## rock-salt hafnium nitride (space group No. 225)
r²SCAN results
density of states within about 0.4 eV of the Fermi level: 0.297 states/eV per atom
shear modulus (Hill average): 169.0 GPa
Young's modulus (Hill average): 425.0 GPa
elastic constant C11: 626.9 GPa
elastic constant C12: 124.8 GPa
elastic constant C44: 129.0 GPa
measured: shear modulus 141 GPa (isotropic average), Young's modulus 464 GPa (NaCl type), C11 679 GPa (rock salt), C12 119 GPa (295 K, neutron scattering), C44 150 GPa (rock salt)

## trigonal C3NbTa2 (space group No. 164), (10-10) face, t_film = 10.8 Å
PET-OMAD-S (machine-learned potential) results
surface energy: 3.63 J/m2

## hexagonal vanadium diboride
PBE results
density of states within about 0.4 eV of the Fermi level: 0.396 states/eV per atom

## rock-salt nickel hydride
PBE results
lattice constant a: 3.723 Å
density: 7.687 g/cm³
mean distance to the nearest neighbour: 1.861 Å
shortest distance between two atoms: 1.861 Å
measured: a = 3.732 Å (powder, 100 K, X-ray diffraction)